Simulation summary

DFT (PBEsol) predicts that marcasite-type As₂Ru in Pnnm, #58 has an average volume per atom of 16.6 Å³/atom. As measured, it has a volume of 16.61 Å³/atom (diffraction). DFT (PBE) gives infinite-layer CaCuO₂ (+2% biaxial strain in the (100) plane, other dimensions held) an electronic density of states near the Fermi level (within about 0.2 eV) of 0.180 states/eV per atom, an avg. Fermi velocity vF of 6.599 10⁵ m/s, a strain energy of 7.725 meV atom⁻¹ and an average of the two in-plane principal stresses (tension taken as positive) of 4.760 GPa.